DFT results

Ge4NF4Cl in Cm
functional: rVV10
softest optical mode frequency at q = 0 (negative if unstable): 11.15 cm-1

TiSn3Se8 in P2/m
functional: r²SCAN+D3(BJ)
shortest Sn–neighbor distance in the first coordination shell: 2.689 Å
longest Sn–X distance (X = first-shell neighbor): 2.713 Å

thallium chloride (TlCl) in Cmcm, biaxial ε∥ = +0.5%, (100) plane
functional: PBEsol
calculated energy band gap: 2.16 eV
experiment: unstrained TlCl (Pm-3m): band gap = 3.22 eV (indirect)

cubic perovskite strontium titanate
functional: WC
softest optical mode frequency at q = 0 (negative if unstable): 34.19 cm-1

delafossite PdCoO2, at 3 GPa
functional: PET-OMat-S (machine-learned potential)
volume: 10.3 Å3/atom

NaFeNb2O6 in P4/mmm, at 2.5 GPa
functional: PBE
density of states within about 0.2 eV of the Fermi energy: 0.586 states/eV per atom
spin polarization near the Fermi level: -73.56 %
maximum local spin moment: 3.247 μB

AsBiO4 in Cmcm
functional: HSE06
calculated energy band gap: 2.98 eV

Ga2Al2As3Bi in Pm, +0.5% axial strain in the [100] direction
functional: PET-MAD-S 1.6+D3(BJ) (machine-learned potential)
volume: 24.7 Å3/atom

ordered NiGe0.5Si0.5 in Pmm2, under uniaxial strain of +2.4% in the [001] direction, other dimensions fixed
functional: PBEsol
remark: doubtful
elastic strain energy: 7.161 meV per atom

NaMg4Sc in F-43m, -2.4% axial strain in the [111] direction
functional: SevenNet-0 (machine-learned potential)
elastic strain energy: 1.782 meV per atom
uniaxial normal stress (compression negative): -0.938 GPa

TiSnTe in P3m1
functional: PBEsol
density of states within about 0.2 eV of the Fermi energy: 0.618 states/eV per atom
average band velocity magnitude at EF: 4.317 10⁵ m/s

ordered In0.5Al0.5N in P-6m2
functional: LDA
a-axis lattice constant: 3.522 Å
c: 4.557 Å
crystallographic density Dx: 5.758 g/cm3
average nearest-neighbor distance: 2.034 Å

KIn2Ga in F-43m
functional: PBEsol
polycrystalline longitudinal sound velocity: 2.473 km/s
vt (polycrystal): 0.674 km/s
Debye temperature ΘD from the average sound velocity: 77.57 K

CrSO3F in Pnma
functional: r2SCAN
maximum local spin moment: 4.370 μB

Hf2Mo2CN in Cmmm
functional: PBEsol
density of states within about 0.2 eV of the Fermi energy: 0.599 states/eV per atom

MgMnSeTe in Pmm2
functional: PBEsol
magnetization M: 0.00 Bohr magnetons per atom

tin selenide (SnSe), freestanding sheet, lattice fixed to that of GeSe
functional: HSE03
ionization potential: 4.30 eV

Mg3Cd3SeTe5 in P3m1, (10-10) in-plane biaxial strain of +3.6%, no out-of-plane cell relaxation
functional: PBE0@PBE
calculated minimum vertical band gap: 1.853 eV

In2Ga3Al3N8 in Pm, [001]–[010] shear strain: +2.25%
functional: PBE
elastic strain energy: 1.439 meV per atom
shear stress τ: 1.664 GPa

CoNi3Ge2Si2 in Pm
functional: PET-OMat-S (machine-learned potential)
volume: 12.8 Å3/atom

WTaGeSi3 in Cm
functional: PET-MAD-S 1.6 (machine-learned potential)
remark: without LO-TO splitting
highest Γ-point phonon frequency: 367 cm-1

Cd2ZnTe3 in I-4m2, (001) in-plane biaxial strain of -3%, no out-of-plane cell relaxation
functional: MACE-MPA-0 (machine-learned potential)
elastic strain energy: 16.39 meV per atom
mean in-plane stress (negative in compression): -2.745 GPa

V13Co3 in P4/mmm
functional: MACE-MPA-0 (machine-learned potential)
softest optical mode frequency at q = 0 (negative if unstable): 122.3 cm-1

TaWSe4 in P-3m1, biaxial ε∥ = -0.5%, (0001) plane
functional: LDA
density of states within about 0.4 eV of the Fermi energy: 0.360 states/eV per atom

NaMg2Ta3O10 in P4/mmm
functional: BLYP
remark: doubtful: it includes the strain energy of another functional's geometry
heat of formation: -2.74 eV atom⁻¹

Ba2TiSnO6 in P4mm, +1.5% axial strain in the [110] direction
functional: rigid-ion Morse (force field)
remark: doubtful
elastic strain energy: 1.509 meV per atom
uniaxial normal stress (compression negative): 2.364 GPa

CsCl-type PdLi in Pm-3m, -1% biaxial strain in the (001) plane
functional: PET-OMAD-S (machine-learned potential)
volume: 12.6 Å3/atom
experiment: unstrained PdLi (Pm-3m): volume = 13.31 Å³/atom (diffraction)

NaLaTi2O6 in I-42m, -2.4% biaxial strain in the (001) plane
functional: PBEsol
volume: 11.0 Å3/atom

ZrSi2N4 in R3m
functional: r2SCAN
remark: doubtful: it includes the strain energy of another functional's geometry
heat of formation: -1.04 eV atom⁻¹

Si2GeO6 in C222, at 2.5 GPa
functional: rigid-ion Morse (force field)
volume: 14.6 Å3/atom

GeWO5 in Pmma, +1.5% axial strain in the [100] direction
functional: PBE
elastic strain energy: 1.839 meV per atom
uniaxial normal stress (compression negative): 3.675 GPa

WSiO4 in Pnna
functional: MACE-MPA-0 (machine-learned potential)
highest zone-center phonon frequency of the computed cell: 737.1 cm-1